Calculated properties

## AsIn2LiTe2 (I-4m2, no. 119)
HSE06 results
computed minimum vertical gap between the valence and conduction bands: 1.37 eV
computed E_gap with SO coupling: 1.14 eV

## 2H-S2Sn
HSE06 results
computed minimum vertical gap between the valence and conduction bands: 2.74 eV
experiment: smallest direct gap 2.88 eV (CdI2 type, single crystal, forbidden direct transitions, optical absorption)

## cesium gallium aluminum telluride (Cs2GaAlTe4) (C2/c, no. 15)
HSE06 results
computed minimum vertical gap between the valence and conduction bands: 2.41 eV
computed E_gap with SO coupling: 2.27 eV

## rhombohedral CaO4U
r2SCAN results
computed minimum vertical gap between the valence and conduction bands: 2.76 eV

## lithium niobium oxide (LiNb3O6) (P6_3/mcm, no. 193)
r2SCAN results
computed minimum vertical gap between the valence and conduction bands: 0.46 eV
computed E_gap with SO coupling: 0.34 eV

## MgAl2GeN4 (I-42m)
HSE06 results
computed minimum vertical gap between the valence and conduction bands: 4.71 eV
computed E_gap with SO coupling: 4.70 eV

## HfO48SbSc7W11 (P1, no. 1)
HSE06 results
computed minimum vertical gap between the valence and conduction bands: 4.97 eV
computed E_gap with SO coupling: 4.87 eV

## Ba2HfTiS6 (P3m1)
HSE06 results
computed minimum vertical gap between the valence and conduction bands: 0.47 eV
computed E_gap with SO coupling: 0.48 eV

## CuPSe2 (P2_1/c, no. 14)
HSE06 results
computed minimum vertical gap between the valence and conduction bands: 1.56 eV
computed E_gap with SO coupling: 1.02 eV

## lanthanum gadolinium oxide (La2Gd4O9) (C2/m, no. 12)
HSE06 results
computed minimum vertical gap between the valence and conduction bands: 5.24 eV

## barium vanadium oxide (Ba2V2O7) (C2/m, no. 12)
r2SCANh results
computed minimum vertical gap between the valence and conduction bands: 4.77 eV
computed E_gap with SO coupling: 4.65 eV
calculated density: 4.04 g/cm^3
E_compound − E_competing phases: 64 meV per atom
experiment: Ba2V2O7 (P-1): band gap 3.09 eV (powder, UV-visible absorption edge)

## BaNb2O6 (Fddd)
HSE06 results
computed minimum vertical gap between the valence and conduction bands: 5.02 eV
computed E_gap with SO coupling: 4.87 eV
calculated density: 5.10 g/cm^3
E_compound − E_competing phases: 43 meV per atom
experiment: BaNb2O6 (C2221): band gap 3.77 eV (powder, diffuse reflectance), band gap 3.84 eV (powder, diffuse reflectance); BaNb2O6 (orthorhombic): density 5.44 g/cm³ (298 K)

## CuCrO4 (P-1)
r2SCAN+U+rVV10 results
computed minimum vertical gap between the valence and conduction bands: 2.08 eV

## barium magnesium oxide (BaMgO2) (P3_121, no. 152)
HSE06 results
computed minimum vertical gap between the valence and conduction bands: 4.86 eV

## Cd3Hg2S4Se (I-4m2, no. 119)
HSE06 results
computed minimum vertical gap between the valence and conduction bands: 1.04 eV

## Cd2O3 (R-3m, no. 166)
HSE06 results
computed minimum vertical gap between the valence and conduction bands: 0.89 eV

## CsCaGeTe3 (P-31m)
HSE06 results
computed minimum vertical gap between the valence and conduction bands: 2.47 eV
computed E_gap with SO coupling: 2.05 eV

## yttrium carbide (Y4C3) (I-43d, no. 220)
r2SCANh results
computed minimum vertical gap between the valence and conduction bands: 1.24 eV
computed E_gap with SO coupling: 1.23 eV
calculated density: 5.33 g/cm^3
E_compound − E_competing phases: 48 meV per atom

## BrInS (R3m, no. 160)
HSE06+D3 results
computed minimum vertical gap between the valence and conduction bands: 2.29 eV
computed E_gap with SO coupling: 2.11 eV
calculated density: 4.43 g/cm^3
E_compound − E_competing phases: 62 meV per atom

## strontium magnesium beryllium arsenide (SrMgBe4As4) (P-3m1, no. 164)
HSE06 results
computed minimum vertical gap between the valence and conduction bands: 1.71 eV
computed E_gap with SO coupling: 0.86 eV

## ScAl3O6 (Pna21)
PBE0 results
computed minimum vertical gap between the valence and conduction bands: 7.73 eV
calculated density: 3.77 g/cm^3
E_compound − E_competing phases: 33 meV per atom

## calcium dysprosium tantalum oxide (Ca2DyTaO6) (R3, no. 146)
HSE06 results
remark: 4f levels left out
computed minimum vertical gap between the valence and conduction bands: 6.39 eV

## AcVO4 (Pna21)
HSE06 results
computed minimum vertical gap between the valence and conduction bands: 5.51 eV
computed E_gap with SO coupling: 5.45 eV

## GeO3Sr (Pm-3m, no. 221)
HSE06 results
computed minimum vertical gap between the valence and conduction bands: 2.73 eV
computed E_gap with SO coupling: 2.00 eV
experiment: smallest direct gap 3.5 eV (cubic perovskite), band gap 2.8 eV (cubic perovskite)